Computed values

AgCuS (Cmcm), (100) surface, 7.8 Å film by revPBE+D3(BJ) => E_vac − E_CBM 3.83 eV
3R-MoS2 (R3m), sheet, 4 layers by LDA (remark: doubtful) => E_vac − E_CBM 4.48 eV [experimental value: MoS2 (P63/mmc): electron affinity 4 eV]
Ge3H, 2D form by WC => E_vac − E_CBM 3.99 eV
(010)-oriented ordered CuIn0.5Al0.5O2 surface (C2/m, No. 12), thickness t = 6.2 Å by PBE => E_vac − E_CBM 4.37 eV
Sn2CGe (R3m), (11-20) surface, 7.8 Å film by PBE => E_vac − E_CBM 3.95 eV
(111)-oriented cubic strontium difluoride surface (Fm-3m, No. 225), thickness t = 16.6 Å by rSCAN => E_vac − E_CBM 0.96 eV
(100)-oriented ordered In0.6Ga0.4As0.8Sb0.2 surface (Imm2, No. 44), thickness t = 8.5 Å by PBE => E_vac − E_CBM 3.90 eV
(11-20)-oriented ordered Cd0.2Hg0.2Zn0.6S surface (R3m, No. 160), thickness t = 3.9 Å by PBE => E_vac − E_CBM 3.67 eV
ScAlO3 perovskite (Pnma), (001) surface, 5.0 Å film by MS2 => E_vac − E_CBM 2.64 eV
Ta2S5 (C2/m, No. 12), 2D form, number of layers: 2 by LDA => E_vac − E_CBM 5.97 eV
Ga2TeSe (P-3m1), sheet, 1 layer by PBE0@PBE (remark: doubtful) => E_vac − E_CBM 3.18 eV
(100)-oriented AlGa2P3 surface (Imm2, No. 44), thickness t = 11.7 Å by PBE+D3 => E_vac − E_CBM 4.22 eV
(11-20)-oriented rhombohedral lithium metaniobate surface (R3c, No. 161), thickness t = 7.7 Å by r²SCAN+rVV10 => E_vac − E_CBM 4.18 eV [experimental value: LiNbO3 (R3c): electron affinity 1.5 eV]
BiInO3 (Pnma), (100) surface, 6.1 Å film by PBEsol => E_vac − E_CBM 4.01 eV
ZrHfO3Te (Pmm2, No. 25), 2D form, number of layers: 2 by HSE06@PBE (remark: doubtful) => E_vac − E_CBM 3.79 eV
(100)-oriented monoclinic gallium sesquioxide surface, thickness t = 18.2 Å by r2SCAN => E_vac − E_CBM 4.82 eV [experimental value: electron affinity 4 eV (single crystal, (100) face, photoemission spectroscopy)]
Bi6Te5SSe3, 2D form by HSE06 (remark: doubtful) => E_vac − E_CBM 4.93 eV
(11-20)-oriented ordered Mg0.5Cd0.25Zn0.25O surface (R3m, No. 160), thickness t = 6.2 Å by PBE => E_vac − E_CBM 4.08 eV
(001)-oriented tritantalum pentanitride surface (Cmcm, No. 63), thickness t = 10.2 Å by PBEsol => E_vac − E_CBM 3.59 eV
Ga3TeSeS, 2D form by PBE => E_vac − E_CBM 4.00 eV
zinc-blende CdSe (F-43m), (110) surface, 13.2 Å film by HSE06@PBE => E_vac − E_CBM 4.44 eV [experimental value: CdSe (P63mc): electron affinity 4.95 eV (approximate value)]
(11-20)-oriented NiPtHf2Ge2 surface (R3m, No. 160), thickness t = 8.4 Å by PBE => E_vac − E_CBM 4.01 eV
(110)-oriented xenotime yttrium(III) phosphate surface (I4_1/amd, No. 141), thickness t = 7.3 Å by PBE0 => E_vac − E_CBM 1.82 eV
GaAl5Te2Se4, 2D form by HSE06@PBE (remark: doubtful) => E_vac − E_CBM 3.59 eV